DFT results

1. ordered Cd0.125Zn0.875S0.75Se0.25 [Cm]: HSE06 calculated largest eigenvalue gap in the neighborhood of the Fermi level 2.688 eV, calculated electronic gap between occupied and empty levels 2.688 eV
2. orthorhombic barium orthosilicate [Pnma]: SCAN calculated largest eigenvalue gap in the neighborhood of the Fermi level 5.402 eV, calculated electronic gap between occupied and empty levels 5.402 eV
3. hexagonal WO3 [P6/mmm], Si substituting for O (site 1 of 2), 5.56% Si: HSE06 (remark: doubtful: the cell isn't fully relaxed) calculated largest eigenvalue gap in the neighborhood of the Fermi level 1.144 eV, calculated electronic gap between occupied and empty levels 0.000 eV [experiment: WO3 (hexagonal, P6/mmm): band gap = 2.74 eV (nanostructure, UV-vis diffuse reflectance)]
4. Ba3Ga3Si2NbO14 [P321], germanium-on-silicon substitution, substitution level 1/4: DD-RSH-CAM calculated largest eigenvalue gap in the neighborhood of the Fermi level 7.130 eV, calculated electronic gap between occupied and empty levels 7.130 eV